Simulation summary

* calcium pyrotantalate (space group No. 12): mBEEF volume 16 Å³ per atom [experimental value: Ca2Ta2O7 (Fd-3m): volume 12.67 Å³/atom (diffraction)]
* Mg₄Cu₂In (space group No. 166): PET-MAD-S 1.6 (machine-learned potential) (remark: without LO-TO splitting) top optical phonon 282 cm⁻¹
* pyrite-type tin(IV) oxide, +2.25% shear strain between [110] and [001]: DFT (LDA) lowest optical phonon at the zone centre (negative if imaginary) 108.3 cm⁻¹
* rhombohedral tetraaluminium tricarbide (space group No. 166), +1.8% shear strain between [0001] and [11-20]: DFT-HSE06 (remark: without LO-TO splitting) top optical phonon 890 cm⁻¹ [experimental value: Al4C3 (R-3m): highest zone-centre phonon 864 cm⁻¹ (the highest of six Raman-active modes, at room temperature, by Raman spectroscopy, on a powder)]
* cadmium indium selenide (space group No. 111): DD-r2SCANH calculated band gap 2.1 eV [experimental value: band gap 1.55 eV (α, indirect, photoconductivity)]
* HfCuGa (space group No. 187): DFT-r2SCAN resistivity times mean free path, ρλ (along c) 55.62 10⁻¹⁶ Ω m²
* TaW₂Mo (space group No. 71), at 8 GPa: DFT-PBEsol lowest optical phonon at the zone centre (negative if imaginary) 157.2 cm⁻¹
* Ta2W3Ge (space group R-3m): MACE-MPA-0 (machine-learned potential) bulk modulus 250 GPa
* Hf₄AlSnC₂ (space group No. 187): optB88-vdW density of states within about 0.2 eV of the Fermi level 0.311 states/eV per atom
* Cs₅K₃S₂Se₂ (space group No. 8), +1.2% uniaxial strain along [100]: DFT-r2SCAN volume 44 Å³ per atom
* In₃BN₂P₂ (space group No. 156): DFT-PBEsol lowest optical phonon at the zone centre (negative if imaginary) 35.20 cm⁻¹
* WRu₅Al₄ (space group No. 123): DFT-PBEsol calculated band gap 0.0 eV